rock-salt manganese sulfide, on the lattice of MnSe | DFT-LDA (remark: without LO-TO splitting) | top optical phonon: 196 cm⁻¹ [experiment: unstrained MnS (rock salt, Fm-3m): highest zone-centre phonon = 185 cm⁻¹ (infrared reflectance)]
SnZrSiO6 (P2) | rigid-ion Morse (force field) (remark: without LO-TO splitting) | top optical phonon: 1040 cm⁻¹
ordered AlP₀.₆As₀.₄ (Cm) | PET-OMat-S (machine-learned potential) (remark: without LO-TO splitting) | top optical phonon: 424 cm⁻¹
CuSbPI (P3m1) | MACE-MPA-0+D3(BJ) (machine-learned potential) (remark: without LO-TO splitting) | top optical phonon: 218 cm⁻¹
GaAl3 (Cmmm) | PET-OMat-S (machine-learned potential) (remark: without LO-TO splitting) | top optical phonon: 311 cm⁻¹
ordered InP₀.₅As₀.₅ (P4̄m2), +2% biaxial strain in the (110) plane, other dimensions held | GFN1-xTB (tight binding) (remark: without LO-TO splitting) | top optical phonon: 305 cm⁻¹
NbZrN2 (P4/mmm) | r²SCAN (remark: without LO-TO splitting) | top optical phonon: 517 cm⁻¹
SrIn₂Si₂ (I4/mmm) | GGA-PBE (remark: without LO-TO splitting) | top optical phonon: 368 cm⁻¹
Mg4SSeTe2 (P-42m), -1% biaxial strain in the (001) plane | GGA-PBEsol (remark: without LO-TO splitting) | top optical phonon: 306 cm⁻¹
zinc-blende Si₀.₅Ge₀.₅, +1% uniaxial strain along [111] | GGA-PBEsol (remark: without LO-TO splitting) | top optical phonon: 408 cm⁻¹ [experiment: Si0.5Ge0.5 (diamond-type random alloy, Fd-3m): highest zone-centre phonon = 490 cm⁻¹ (film, 300 K, Raman scattering)]
VWCN (Pmm2) | SevenNet-l3i5 (machine-learned potential) (remark: without LO-TO splitting) | top optical phonon: 727 cm⁻¹
Au₂Bi (Fd3̄m), at 1 GPa | PET-OMAD-S (machine-learned potential) (remark: without LO-TO splitting) | top optical phonon: 192 cm⁻¹